Simulation summary

DD-RSH-CAM gives BiO2 (C2/c) (-0.8% uniaxial strain along [100]) a calculated smallest direct gap of 2.956 eV. When unstrained BiO2 (C2/c) is measured, the optical gap is 2.0 eV (at an unstated temperature).
HSE06 predicts that orthorhombic Al1 O3 Y1 (Pnma) has a calculated smallest direct gap of 7.385 eV.
HSE06 predicts that Ba2BiSbO6 (R-3) (-2% biaxial strain in the (0001) plane) has a calculated smallest direct gap of 3.998 eV.
r2SCAN0 predicts that orthorhombic Mg3 Se2 Te1 (Imm2) has a calculated smallest direct gap of 4.006 eV.
HSE06 predicts that orthorhombic Cd3 Hg2 S1 Te4 (Imm2) has a calculated smallest direct gap of 0.662 eV and a hole mass (harmonic mean over directions) of 0.152 m_e.
LDA predicts that BaHfV2O8 (P-3m1) (+1% biaxial strain in the (10-10) plane) has a calculated smallest direct gap of 3.030 eV.
GW (G₀W₀@HSE06) gives rhombohedral NaH₃N₃C₃O₃Cl (R3m) a calculated smallest direct gap of 9.031 eV.
BEEF-vdW predicts that rhombohedral Bi1 Cl6 In1 K2 (R3) (+3.38% shear strain between [11-20] and [0001]) has a calculated smallest direct gap of 2.885 eV.